Task: estimate the r²SCAN result for CuPuF5 (space group C2/c).
Answer: magnetic moment per atom 0.57 μ_B/atom

Task: estimate the r²SCAN+rVV10 result for Tl3U2VSe6 (space group C2/m).
Answer: magnetic moment per atom 0.67 μ_B/atom

Q: What does r²SCAN give for Tl4NpO5 (space group I4/m)?
A: The magnetic moment per atom is 0.00 μ_B/atom.

Task: estimate the r²SCAN result for TaCoZn2 (space group P4mm).
Answer: magnetic moment per atom 0.00 μ_B/atom

Q: What does r²SCAN give for Mn2CoNi (space group P4/mmm)?
A: The magnetic moment per atom is 2.26 μ_B/atom.

Task: estimate the r²SCAN result for ZrFeCoSn (space group F-43m).
Answer: magnetic moment per atom 0.00 μ_B/atom

Q: What does r²SCAN give for LiSr2PtO6 (space group P21/c)?
A: The magnetic moment per atom is 0.00 μ_B/atom.

Task: estimate the r²SCAN result for UIrSi3 (space group I4mm).
Answer: magnetic moment per atom 0.00 μ_B/atom
As measured, it has a saturation moment per atom of 0.132 μB (single crystal, in a saturating field, along c, 2 K, magnetisation).

Q: What does r²SCAN+U give for RbMnO2 (space group P-1)?
A: The magnetic moment per atom is 0.00 μ_B/atom.

Task: estimate the r²SCAN result for ScTi2P (space group Cmcm).
Answer: magnetic moment per atom 0.36 μ_B/atom

Task: estimate the r²SCAN result for LiBaHgF6 (space group P312).
Answer: magnetic moment per atom 0.11 μ_B/atom

Task: estimate the r²SCAN+U result for Ba3Ti20O40 (space group C2/m).
Answer: magnetic moment per atom 0.03 μ_B/atom

Task: estimate the r²SCAN result for Fe14RuIr (space group Cmmm).
Answer: magnetic moment per atom 2.47 μ_B/atom

Task: estimate the r²SCAN+rVV10 result for TaV3Te8 (space group R-3m).
Answer: magnetic moment per atom 0.41 μ_B/atom

Task: estimate the r²SCAN result for VMoRu (space group P4/nmm).
Answer: magnetic moment per atom 0.00 μ_B/atom

Q: What does r²SCAN give for La3OS3 (space group Pnma)?
A: The magnetic moment per atom is 0.00 μ_B/atom.

Task: estimate the r²SCAN result for La5In2Bi (space group I4/mcm).
Answer: magnetic moment per atom 0.01 μ_B/atom

Q: What does r²SCAN give for La4Cu3Ge (space group Pmm2)?
A: The magnetic moment per atom is 0.00 μ_B/atom.

Q: What does r²SCAN give for Mn3NiRh2As3 (space group Amm2)?
A: The magnetic moment per atom is 0.00 μ_B/atom.

Task: estimate the r²SCAN+U result for FeSn2V3(PO4)6 (space group P1).
Answer: magnetic moment per atom 0.00 μ_B/atom

Q: What does r²SCAN+U give for MnCr2AsO8 (space group Cmmm)?
A: The magnetic moment per atom is 0.17 μ_B/atom.

Task: estimate the r²SCAN result for La5In2Sn (space group I4/mcm).
Answer: magnetic moment per atom 0.04 μ_B/atom

Q: What does r²SCAN give for Hf6Zr2Mn (space group P-62m)?
A: The magnetic moment per atom is 0.00 μ_B/atom.

Task: estimate the r²SCAN+U result for NiMoF6 (space group R-3).
Answer: magnetic moment per atom 0.00 μ_B/atom

Task: estimate the r²SCAN result for ScMnRuAl (space group F-43m).
Answer: magnetic moment per atom 0.00 μ_B/atom

Q: What does r²SCAN+U give for Ba2MnIrO6 (space group Fm-3m)?
A: The magnetic moment per atom is 0.20 μ_B/atom.

Q: What does r²SCAN+rVV10 give for C12H12CuN8 (space group P-1)?
A: The magnetic moment per atom is 0.03 μ_B/atom.

Task: estimate the r²SCAN result for Li3Mn2PuS6 (space group C2/m).
Answer: magnetic moment per atom 1.08 μ_B/atom

Q: What does r²SCAN give for Mn2MoGe (space group I4/mmm)?
A: The magnetic moment per atom is 0.00 μ_B/atom.

Task: estimate the r²SCAN result for Rb5Np2F12 (space group C2/m).
Answer: magnetic moment per atom 0.37 μ_B/atom

Q: What does r²SCAN+U give for MgCrSi2O6 (space group C2/c)?
A: The magnetic moment per atom is 0.00 μ_B/atom.

Task: estimate the r²SCAN+U result for Ba2Eu3Cu2Mn2O12 (space group I4/mmm).
Answer: magnetic moment per atom 0.02 μ_B/atom